Sn7Si (P-43m) / DFT (PBE) / mean atomic volume: 34.5 Å³/atom
YInF6 (P4/mmm) / PET-MAD-S 1.6 (machine-learned potential) / mean atomic volume: 19.1 Å³/atom
Ba3Al2Sn2 (Immm) / DFT (PBEsol) / mean atomic volume: 34.6 Å³/atom [measured: volume 35.41 Å³/atom (diffraction)]
Li2AgBi (Fm-3m) / DFT (PBE) / mean atomic volume: 19.0 Å³/atom [measured: Li2AgBi (F-43m): volume 19.10 Å³/atom (diffraction)]
Rb2O6IBr (R3m), (10-10) in-plane biaxial strain of +0.5% / DFT (r2SCAN) / mean atomic volume: 18.6 Å³/atom
Sc3InAl2N6 (P3m1), at 2 GPa / PET-OMAD-S (machine-learned potential) / mean atomic volume: 10.3 Å³/atom
CrTi2VC4 (C2/m), +0.8% biaxial strain in the (100) plane / DFT (PBEsol) / mean atomic volume: 9.2 Å³/atom
zirconium titanate (ZrTiO4) (Pmn21), (010) in-plane biaxial strain of -1.6% / DFT (PBEsol) / mean atomic volume: 18.4 Å³/atom
Na3LiZn2S4 (Imm2) / DFT (PBE) / mean atomic volume: 20.8 Å³/atom
Ga2Al2PAs3 (P-4m2), -1% biaxial strain in the (001) plane / PET-OMAD-S (machine-learned potential) / mean atomic volume: 21.9 Å³/atom
Hg4GeS6 (Cc), -0.75% biaxial strain in the (001) plane / DFT (PBE) / mean atomic volume: 25.1 Å³/atom
silver(II) oxide (AgO) (P42/mmc), (001) in-plane biaxial strain of +1.5% / DFT (r2SCAN) / mean atomic volume: 14.7 Å³/atom [measured: unstrained AgO (C2/c): volume 13.31 Å³/atom (diffraction)]
SiO2 (C2), +1% biaxial strain in the (001) plane / non-SCC DFTB (tight binding) / mean atomic volume: 16.4 Å³/atom [measured: unstrained SiO2 (P3221): volume 12.57 Å³/atom (diffraction)]
SrSn2 (P6/mmm) / PBEsol+D3(BJ) / mean atomic volume: 29.8 Å³/atom
In4TeSe2S (R3m) / MACE-MPA-0+D3(BJ) (machine-learned potential) / mean atomic volume: 30.4 Å³/atom
FePd6Au (P4/mmm), (110) in-plane biaxial strain of +1.5% / DFT (PBE) / mean atomic volume: 15.6 Å³/atom
In2GaP3 (Imm2) / MACE-MPA-0 (machine-learned potential) / mean atomic volume: 24.7 Å³/atom
Hg4ZnS5 (R3m), (10-10) in-plane biaxial strain of -1.6% / PBE+D3 / mean atomic volume: 24.5 Å³/atom
Mo3NbN4 (Cmmm) / DFT (PBEsol) / mean atomic volume: 10.0 Å³/atom
PtZnAl4 (I422) / DFT-LDA / mean atomic volume: 15.5 Å³/atom
Zr3NbO8 (Pmm2) / DFT (PBEsol) / mean atomic volume: 10.9 Å³/atom
HfCoSi (F-43m) / DFT (PBEsol) / mean atomic volume: 15.6 Å³/atom
Ge7Si3 (R3m), +3% uniaxial strain along [0001] / GFN1-xTB (tight binding) / mean atomic volume: 24.0 Å³/atom
rhombohedral BiFeO3 (R3c), +1.5% biaxial strain in the (0001) plane / SevenNet-l3i5 (machine-learned potential) / mean atomic volume: 13.2 Å³/atom [measured: unstrained BiFeO3 (R3c): volume 12.46 Å³/atom (298 K, diffraction)]